Calculated properties

Compound & Space group & Case & Functional & Result & observed \\
\hline
A-type Pr$_{2}$O$_{3}$ & P-3m1 & (0001) face, slab: large & the study of adsorption in HSE06 (starting from r2SCAN's structures) & HSE06 adsorption energy of H 1.417 eV & - \\
Na2MoO4 & Fd-3m & - & HSE & ΔE$_{f}$ -2.07 eV per atom & formation enthalpy -1466 kJ/mol (powder, 298.15 K, solution calorimetry in NaOH solution) \\
FeCuO$_{3}$ & R-3 & - & r2SCAN+U+rVV10 & G-modulus 92 GPa; Young's modulus 242 GPa & - \\
HfZr3O8 & P-1 & - & r2SCAN+rVV10 & magnetic moment 0.00 μB per atom & - \\
BeZn$_{3}$Te$_{4}$ & P-43m & - & DD-r2SCANH with spin-orbit coupling & bandgap difference (lowest direct − fundamental, DD-r2SCANH) 0.02 eV & - \\
GaLi$_{5}$Ge$_{2}$O$_{8}$ & P2$_{1}$ & - & r²SCAN & incompressibility 80 GPa & - \\
ZnBeSi$_{2}$As$_{4}$ & I-4 & substitutional Sb impurity at the Si site (Sb$_{\mathrm{Si}}$) & r2SCAN, against HSE06's band edges & donor ionisation energy (E$_{C}$ − E$_{D}$) 0.55 eV; acceptor CTL w.r.t. VBM 1.63 eV; distance of the deepest charge transition level from the closer band edge 0.55 eV & - \\
defect chalcopyrite Ga$_{2}$MnS$_{4}$ & - & start: HSE06 & G0W0@HSE06 & E$_{g}$ (G0W0/HSE06) 4.20 eV; smallest same-spin direct gap from G0W0 on top of HSE06 4.20 eV; splitting between majority- and minority-spin conduction band edges in HSE06-based G0W0 0.00 eV; VBM exchange splitting ΔE$_{ex}$ (G₀W₀/HSE06) 0.00 eV & band gap 3.75 eV (single crystal, along c, spectroscopic ellipsometry) \\